## orthorhombic GaInNAs in Pmn2₁, -3% (001) biaxial strain
r²SCAN results
a-axis lattice constant: 3.665 angstrom
unit-cell parameter b: 7.248 angstrom
lattice parameter c: 5.485 angstrom
crystallographic density Dx: 6.234 g cm⁻³
mean nearest-neighbour (NN) spacing: 2.109 angstrom
shortest bond length from Ga to its first coordination sphere: 1.928 angstrom

## L12 Ni₃Ge in Pm3̄m, -3% (111) biaxial strain
r²SCAN results
a-axis lattice constant: 3.489 angstrom
crystallographic density Dx: 9.739 g cm⁻³
mean nearest-neighbour (NN) spacing: 2.423 angstrom
shortest bond length from Ni to its first coordination sphere: 2.423 angstrom
distance from Ni to its farthest first-shell neighbor: 2.511 angstrom
(111) out-of-plane strain: 2.235 %
measured: unstrained Ni3Ge (ordered Cu3Au type, Pm-3m): a = 3.57 Å

## Ca2LaNbO6 in R3
r²SCAN results
a-axis lattice constant: 5.771 angstrom
lattice parameter c: 14.96 angstrom
crystallographic density Dx: 4.708 g cm⁻³
mean nearest-neighbour (NN) spacing: 2.101 angstrom
shortest bond length from O to its first coordination sphere: 1.951 angstrom
distance from O to its farthest first-shell neighbor: 2.395 angstrom

## rhombohedral MgTe in R3m
r²SCAN results
a-axis lattice constant: 4.573 angstrom
lattice parameter c: 33.56 angstrom
crystallographic density Dx: 3.736 g cm⁻³
mean nearest-neighbour (NN) spacing: 2.798 angstrom
minimum nearest-neighbour distance for Mg: 2.796 angstrom
measured: MgTe (wurtzite, P63mc): density 3.85 g/cm³

## tetragonal CoNiZn₂ in P4/mmm
r²SCAN results
a-axis lattice constant: 3.975 angstrom
lattice parameter c: 2.895 angstrom
crystallographic density Dx: 9.017 g cm⁻³
mean nearest-neighbour (NN) spacing: 2.459 angstrom

## trigonal NbW₂AlN₄ in P3m1
r²SCAN results
a-axis lattice constant: 3.017 angstrom
lattice parameter c: 11.90 angstrom
crystallographic density Dx: 9.618 g cm⁻³
mean nearest-neighbour (NN) spacing: 1.926 angstrom

## LiLa2NbO6 in P21/c, +0.5% biaxial strain in the (001) plane
r²SCAN results
a-axis lattice constant: 5.648 angstrom
unit-cell parameter b: 5.806 angstrom
lattice parameter c: 9.697 angstrom
crystallographic density Dx: 6.063 g cm⁻³
mean nearest-neighbour (NN) spacing: 2.085 angstrom
shortest bond length from Nb to its first coordination sphere: 1.986 angstrom
measured: LiLa2NbO6 (P21/c): a = 5.616, b = 5.767 Å (293 K, neutron powder diffraction, on the paper's own axes)

## tetragonal Ag₂Cu₂TiS₄ in I4̄2m
HSE06 results
a-axis lattice constant: 5.591 angstrom
lattice parameter c: 11.71 angstrom
crystallographic density Dx: 4.709 g cm⁻³
mean nearest-neighbour (NN) spacing: 2.360 angstrom

## monoclinic MgWSe₄ in C2/c
r²SCAN+rVV10 results
a-axis lattice constant: 7.419 angstrom
unit-cell parameter b: 15.73 angstrom
lattice parameter c: 6.227 angstrom
crystallographic density Dx: 5.835 g cm⁻³
mean nearest-neighbour (NN) spacing: 2.445 angstrom
cell angle beta (conventional cell): 124.8 deg

## Ba2BN2H in R-3m
HSE06 results
a-axis lattice constant: 4.295 angstrom
lattice parameter c: 24.93 angstrom
crystallographic density Dx: 3.934 g cm⁻³
mean nearest-neighbour (NN) spacing: 2.071 angstrom

## tetragonal BaCdIn₃ in I4̄m2
r²SCAN results
a-axis lattice constant: 4.878 angstrom
lattice parameter c: 12.37 angstrom
crystallographic density Dx: 6.704 g cm⁻³
mean nearest-neighbour (NN) spacing: 3.070 angstrom
shortest bond length from Ba to its first coordination sphere: 3.733 angstrom
distance from Ba to its farthest first-shell neighbor: 3.939 angstrom

## tetragonal ordered InP₀.₂As₀.₈ in I4̄m2, +2.4% (001) biaxial strain
r²SCAN results
a-axis lattice constant: 4.397 angstrom
lattice parameter c: 29.48 angstrom
crystallographic density Dx: 5.271 g cm⁻³
mean nearest-neighbour (NN) spacing: 2.642 angstrom
shortest bond length from In to its first coordination sphere: 2.604 angstrom
distance from In to its farthest first-shell neighbor: 2.659 angstrom